{"formula": "AgHgAsS3", "sg": "Cc", "xc": "DFT-HSE06", "theoretical electronic band gap [eV]": 2.1, "experimental value": "optical gap = 1.9 eV (at an unstated temperature)"}
{"formula": "K2Bi2SnS6", "sg": "P-31m", "xc": "HSE06@PBE", "theoretical electronic band gap [eV]": 1.7}